Computed values

[revPBE] B2 ruthenium aluminide (space group Pm-3m): density of states within about 0.2 eV of the Fermi level = 0.831 states/eV per atom, mean Fermi velocity = 5.330 10⁵ m/s, shear modulus (Hill average) = 105.1 GPa, Young's modulus (Hill average) = 267.6 GPa, elastic constant C11 = 305.3 GPa, elastic constant C12 = 141.9 GPa; vs measured: shear modulus = 106 GPa (polycrystal, experimental column of Table 8), Young's modulus = 267 GPa (B2)
[r²SCAN] FeMnB2 (space group Amm2): density of states within about 0.2 eV of the Fermi level = 0.405 states/eV per atom, mean Fermi velocity = 4.018 10⁵ m/s, spin polarisation near the Fermi level = -15.19 %, largest spin moment on one atom = 2.502 μB